Computed values

Pt2Mo-type VNi2 (Immm) (-1% biaxial strain in the (100) plane) was studied in DFT (r2SCAN), where its average Fermi velocity equals 3.478 10⁵ m/s, its energy relative to the unstrained structure equals 2.976 meV/atom and its mean in-plane stress (negative in compression) equals -4.007 GPa. body-centered cubic silver was studied in revPBE, where its average Fermi velocity equals 14.06 10⁵ m/s. Within revPBE, CuIn2O6Sn (#187) is found to have a magnetic moment of 0.09 Bohr magnetons per atom. Within DFT-PBEsol, Ba2SrTi3O9 (Pm) (+2.4% biaxial strain in the (001) plane) is found to have an energy relative to the unstrained structure of 8.617 meV/atom and a mean in-plane stress (negative in compression) of 4.880 GPa. ordered AgCl0.5Br0.5 (#156) was studied in SevenNet-l3i5 (machine-learned potential) (remark: without LO-TO splitting), where its highest optical phonon frequency at Γ equals 166 cm⁻¹. CdCu2O6Sn3 (#99) (-1.5% (001) biaxial strain) was studied in PBE+D3(BJ), where its magnetic moment equals 0.02 Bohr magnetons per atom. A sheet of TiSnS4 (+2% biaxial strain in its plane) was studied in SCAN, where its ionization potential equals 6.91 eV. ordered GeS0.5Se0.5 (#166) was studied in DFT-PBEsol, where its calculated band-gap energy equals 0.00 eV. Measurements on GeS0.5Se0.5 (alloy, Pnma) find a band gap of 1.28 eV (optical absorption).